Calculated properties

We ran PBE+D3(BJ) on rhombohedral ZnSiN2 (zinc silicon nitride) (space group R3m) (P = 9 GPa) and found that its relative change in volume ΔV/V0 is -4.396 %.

We ran DFT (PBE) on 1H-CaAlSi (+1.5% (0001) biaxial strain) and found that its density of states within about 0.2 eV of the Fermi energy is 0.346 states/eV per atom, its mean Fermi velocity ⟨vF⟩ is 6.605 10⁵ m/s, its energy relative to the unstrained structure is 5.864 meV per atom and its average in-plane stress (tensile positive) is 2.780 GPa.

We ran vdW-DF on Au4Ag2Pd3Sb3 (space group P3m1) and found that its density of states within about 0.4 eV of the Fermi energy is 0.492 states/eV per atom.

When hcp osmium (P = 7.5 GPa) is calculated with DFT (PBEsol), the a-axis length is 2.714 Å, the c lattice constant is 4.290 Å, the ρ_calc is 23.09 g/cc, the avg. NN distance rNN is 2.656 Å, the distance from osmium to the closest atom in its first coordination shell is 2.656 Å and the longest Os–neighbour distance in the first coordination sphere is 2.714 Å. In the lab, Os (P63/mmc) at ambient pressure shows a = 2.734, c = 4.32 Å (299 K) and a density of 22.48 g/cm³ (directly measured).

We ran DFT (PBEsol) on monoclinic ordered Hf0.5Zr0.5Si0.75Ge0.25 (space group Pm) and found that its distance from zirconium to the closest atom in its first coordination shell is 2.672 Å and its longest Zr–neighbour distance in the first coordination sphere is 2.960 Å.

We ran CHGNet 0.3.0 (machine-learned potential) on wurtzite zinc telluride (space group P63mc) and found that its bulk elastic modulus is 57 GPa. In the lab, ZnTe (cubic ZnS type, F-43m) shows a bulk modulus of 51 GPa (mean cation polyhedral modulus, equals crystal's by symmetry).

When tetragonal Ti4NiP (space group P4/mcc) (+0.75% (100) biaxial strain) is calculated with DFT (PBEsol) (remark: doubtful), the strain perpendicular to the (100) plane is -0.819 %.

We ran DFT (PBEsol) on cubic SrZrO3 (space group Pm-3m) (remark: doubtful) and found that its directionally averaged hole effective mass (harmonic mean) is 1.266 m_0.

We ran revPBE on tetragonal CrN (chromium(III) nitride) (space group I4/mmm) (+2% [001] uniaxial strain) and found that its largest single-site spin moment (m_max) is 2.170 μ_B. Experimentally, unstrained CrN (orthorhombic antiferromagnetic, Pnma) has an ordered moment of 2.36 μB (for Cr, neutron diffraction).

We ran r2SCAN meta-GGA on trigonal GaAl2As3 (space group P3m1) (+1% (0001) biaxial strain) and found that its strain perpendicular to the (0001) plane is -0.455 %.

When orthorhombic ZnSiO3 (zinc metasilicate) (space group Ibam) (+2% (100) biaxial strain) is calculated with DFT (PBEsol), the me* is 0.45 m_0.

When GeSi3O8 (space group P3) (at 3 GPa) is calculated with DFT (PBEsol), the directionally averaged hole effective mass (harmonic mean) is 1.869 m_0.